Calculated properties

MgCd2SeSTe (space group Cm, monoclinic), biaxially strained by +2% in the (001) plane by WC => calculated band gap 0.92 eV
YZrTe (space group P4/nmm) by HSE => calculated band gap 0.00 eV
ordered Cd$_{0.5}$Hg$_{0.5}$O (space group P6$_{3}$/mmc) by vdW-DF2 => calculated band gap 0.15 eV
NiW$_{3}$B$_{4}$ (space group Cm) by HSE => calculated band gap 0.00 eV
Nb$_{6}$Mo$_{4}$CoRu (space group I4/mmm) by SCAN+rVV10 => calculated band gap 0.00 eV
Li$_{2}$TlBiBr$_{6}$ (space group R$\bar{3}$) by HSE => calculated band gap 3.68 eV
WPt$_{2}$Cu (space group Pmmm) by SCAN => calculated band gap 0.00 eV
rutile HfO$_{2}$ (space group P4$_{2}$/mnm), +2% (001) biaxial strain, out-of-plane dimension fixed by GGA-PBEsol => calculated band gap 3.76 eV [observed: unstrained HfO2 (phase not stated): band gap 5.8 eV (approximate value)]
ordered Sn$_{0.25}$Si$_{0.75}$ (space group Imm2) by M08-HX => calculated band gap 2.62 eV
NbPtAl2 (space group P4/mmm), +1.5% uniaxial strain along [001] by r²SCAN => calculated band gap 0.00 eV
Sr$_{2}$FeTaO$_{6}$ (space group Fm$\bar{3}$m) by r²SCAN (remark: not the ground state) => calculated band gap 1.06 eV [observed: Sr2FeTaO6 (alloy, Pnma): band gap 2.08 eV (nanostructure, diffuse reflectance)]
Mg2Zn3Se4Te (space group Imm2), at 6 GPa by HSE => calculated band gap 2.57 eV
RuAl (space group P2/m) by r2SCAN+rVV10 => calculated band gap 0.00 eV [observed: RuAl (Pm-3m): band gap 0 eV (metallic, no gap)]
HfRuRh$_{2}$B (space group P4/mmm) by HSE12+SOC => calculated band gap 0.00 eV
AgAlSnS$_{4}$ (space group I$\bar{4}$) by HSE => calculated band gap 2.77 eV
Ca$_{3}$ZnO$_{4}$ (space group Cmmm), -2.4% uniaxial deformation along [001] by DD-RSH-CAM => calculated band gap 6.12 eV
As2Se3 (space group P-3m1), at 4 GPa by HSE06+D3 => calculated band gap 0.61 eV [observed: As2Se3 (amorphous) at ambient pressure: optical gap 1.8 eV (approximate)]
Pt2ZnB (space group Imma, orthorhombic) by r2SCAN+SOC => calculated band gap 0.00 eV
MnP-type WP (space group Pnma), -2% uniaxial strain along [100] by HSEsol => calculated band gap 0.00 eV [observed: unstrained WP (B31, Pnma): band gap 0 eV (a metal, no gap)]
CsInSe2 (space group C2/c) by optB88-vdW => calculated band gap 1.92 eV [observed: CsInSe2 (phase not stated): band gap 2.81 eV]
K$_{2}$RuO$_{2}$Cl$_{4}$ (space group I4/mmm) by HSE => calculated band gap 3.20 eV
MgSnTe$_{2}$ (space group R$\bar{3}$m), at p = 2 GPa by rSCAN => calculated band gap 0.00 eV
RuCoNiAl$_{3}$ (space group P4mm), -1% equibiaxial strain in (001) by HSE12 => calculated band gap 0.00 eV
ordered Sr$_{0.5}$Ca$_{0.5}$As (space group P$\bar{6}$m2) by optB88-vdW => calculated band gap 0.00 eV